We ran GW (G₀W₀@r²SCAN) on ordered Cs<sub>0.5</sub>Rb<sub>1.5</sub>TlInTe<sub>2</sub> (#6) and found that its theoretical energy gap is 1.90 eV.
We ran r²SCAN0 on Ca8N2Sb2TeSe (Amm2) and found that its theoretical energy gap is 2.37 eV.
When Tl<sub>2</sub>HSCl (#99) is calculated with r²SCAN+SOC, the theoretical energy gap is 1.40 eV.
We ran PBE0-1/3 on B<sub>4</sub>P<sub>3</sub>Sb (#156) and found that its theoretical energy gap is 1.73 eV.
We ran HSE on CaYPt4In2 (P-6m2) and found that its theoretical energy gap is 0.00 eV.
When tetragonal TmAgTe₂ is calculated with GGA-PBEsol, the theoretical energy gap is 0.00 eV.
When ordered Cd<sub>0.5</sub>Hg<sub>0.5</sub>S (#160) (lattice fixed to that of CdHgSe<sub>2</sub>) is calculated with r²SCANh, the theoretical energy gap is 0.80 eV.
When HfNH (F-43m) is calculated with MN15, the theoretical energy gap is 4.61 eV.
We ran MS-PBEl on V<sub>2</sub>GeN (#194) (lattice fixed to that of Ti<sub>2</sub>GeN) and found that its theoretical energy gap is 0.00 eV. In the lab, unstrained V2GeN (P63/mmc) shows a band gap of 0 eV (metallic, no gap).
When zinc blende MgTe is calculated with PBEsol+SOC, the theoretical energy gap is 2.01 eV. In the lab, it shows a band gap of 3.5 eV (quoted in the Experimental column of Table 1).
When BeGePAs (#24) (lattice fixed to that of BeSnPAs) is calculated with GGA-PBEsol, the theoretical energy gap is 0.73 eV.
We ran DFT-LDA on Sc<sub>4</sub>B<sub>2</sub>SbTe (#187) (lattice fixed to that of Sc<sub>4</sub>C<sub>2</sub>SbTe) and found that its theoretical energy gap is 0.00 eV.